According to GGA-PBE, the (11-20) surface of NbVC [P3m1] (6.1 Å film) has a density of states within about 0.2 eV of the Fermi level of 0.994 states/eV per atom. According to PET-OMAD-S (machine-learned potential), Ga3Al3Sb2P4 [Cm, monoclinic] has a formation energy of -0.34 eV/atom. According to GGA-PBEsol, In2GaAs3 [P3m1] has a formation energy of -0.22 eV/atom. In the lab, undoped ZrSiO4 (body-centred tetragonal, I41/amd) shows a band gap of 6.5 eV (approximate). According to HSE06@PBE, Si_Zr^{×} in zircon-type ZrSiO4 (36-atom supercell) has a calculated widest gap near the Fermi level of 5.567 eV and a calculated gap between filled and empty levels of 5.567 eV. According to PBE+D3(BJ), a two-dimensional crystal of ordered BiSbSe0.5Te2.5 [P2/m, monoclinic] (1 layer thick) has a mean distance to the nearest neighbour of 3.020 Å, a height between the outermost atoms of 7.534 Å, a lattice constant a of 4.253 Å and a lattice constant b of 7.379 Å. At the r2SCAN meta-GGA level, the (11-20) facet of 2H-Ge (H-capped slab of thickness 6.1 Å) shows a surface energy relative to the bulk and H2 molecules of 0.360 J/m². At the r2SCAN meta-GGA level, V_Ir^{×} in TiIrSi2 [Pmc21, orthorhombic] (relative to the pure elements, supercell of 32 atoms) shows a formation energy of 1.78 eV. According to PBE+D3(BJ), a two-dimensional crystal of vulcanite (CuTe) (1 layer thick) has a formation energy of 0.09 eV/atom. Experimentally, InSe (layered, R3m) has an electron affinity of 4.45 eV (few layers). According to PBEsol+D3(BJ), a two-dimensional crystal of γ-InSe [R3m, rhombohedral] (2-layer-thick film) has an electron affinity of 4.47 eV. At the DFT-LDA level, the (110) facet of chalcopyrite CuAlS2 [I-42d, tetragonal] (3.8 Å thick film) shows a surface energy of 0.64 J/m2. According to HSE06 hybrid DFT, the (110) facet of LaOBiTe2 [P4/nmm, tetragonal] (8.5 Å thick film) has an ionization potential of 4.81 eV. According to PBE+D3(BJ), CsPbBr2Cl [P4/mmm, tetragonal] has a volume of 39.9 Å³/atom. At the GGA-PBEsol level, ordered Mg0.4Cd0.4Hg0.2Te0.4Se0.6 [P1, triclinic] shows a volume of 29.9 Å³/atom. At the GGA-PBEsol level, the (100) facet of LaPtNiSi2 [I4mm, tetragonal] (8.3 Å thick film) shows a mean distance to the nearest neighbour of 2.483 Å, a distance between the film's outermost nuclei of 6.269 Å and a shortest distance between two atoms of 2.256 Å. At the GGA-PBEsol level, a neutral Ge vacancy (site 4 of 5) in SiGe5N8 [Pm] (28-atom cell, from the pure elements) shows a formation energy of 9.40 eV. According to GGA-PBE, the (11-20) facet of PbSnSe2 [R-3m, rhombohedral] (8.5 Å thick film) has an ionization potential of 4.53 eV.